{"compound": "Ga5AlP4As2", "space_group": "Cm", "system": "-3% biaxial strain in the (100) plane", "method": "GGA-PBEsol", "lattice parameter a [Å]": 17.39, "lattice parameter b [Å]": 3.783, "unit cell dimension c [Å]": 7.569, "D_calc [g/cc]": 4.437, "mean nearest-neighbor separation [Å]": 2.346, "smallest first-neighbour distance of arsenic [Å]": 2.402}
{"compound": "hexagonal CdTe", "lab value": "CdTe (P63mc): band gap 1.47 eV (film, UV-Vis absorption)", "method": "B3LYP", "theoretical band gap [eV]": 1.62}
{"compound": "GaAl", "space_group": "Pm-3m", "method": "MACE-MPA-0 (machine-learned potential)", "relative energy E_rel (reference: Aem2 structure) [meV/atom]": -6.730}
{"compound": "Mn2SSe", "space_group": "C2/m", "system": "ε_[001] = +1.6%, uniaxial", "method": "GGA-PBEsol", "volume per atom [Å³ per atom]": 17.3}
{"compound": "PbSrTi2O6", "space_group": "P4mm", "system": "ε_[110] = -3%, uniaxial", "lab value": "Pb0.5Sr0.5TiO3 (alloy): optical gap 3.55 eV (film)", "method": "GGA-PBEsol", "theoretical band gap [eV]": 1.80}
{"compound": "Mg2ZnO3", "space_group": "P-6m2", "system": "ε_[1-100] = -1.2%, uniaxial", "method": "GGA-PBEsol", "E_strained − E_unstrained [meV/atom]": 0.466, "uniaxial normal stress (compression negative) [GPa]": -0.983}
{"compound": "Mo3WS8", "space_group": "Imm2", "system": "+1.5% strain along the [100] axis, no transverse cell relaxation", "method": "PBE+D3(BJ)", "direction-averaged hole mass m_h (harmonic mean) [mₑ]": 0.674, "E_strained − E_unstrained [meV/atom]": 2.582, "uniaxial normal stress (compression negative) [GPa]": 3.352}
{"compound": "Co3O4", "space_group": "Fd-3m", "system": "at 3 GPa", "lab value": "Co3O4 (Fd-3m) at ambient pressure: volume 9.37 Å³/atom (diffraction)", "method": "PET-OMat-S+D3(BJ) (machine-learned potential)", "volume per atom [Å³ per atom]": 9.3}
{"compound": "In4Ga4SSe7", "space_group": "P3m1", "method": "PBE+D3(BJ)", "lattice parameter a [Å]": 3.877, "unit cell dimension c [Å]": 32.34, "D_calc [g/cc]": 5.219, "mean nearest-neighbor separation [Å]": 2.548, "smallest first-neighbour distance of selenium [Å]": 2.508, "longest Se–neighbour distance in the first coordination sphere [Å]": 2.624}
{"compound": "TiSiC2", "space_group": "R3m", "system": "ε_[0001] = +3.6%, uniaxial", "method": "GGA-PBEsol", "volume per atom [Å³ per atom]": 11.8}
{"compound": "GaAl3Se6", "space_group": "Cm", "method": "LDA", "remark": "doubtful", "CBM effective mass [mₑ]": 0.17}
{"compound": "Li5Cl4Br", "space_group": "Immm", "system": "under 7.5 GPa", "method": "revPBE", "theoretical smallest direct gap [eV]": 6.765}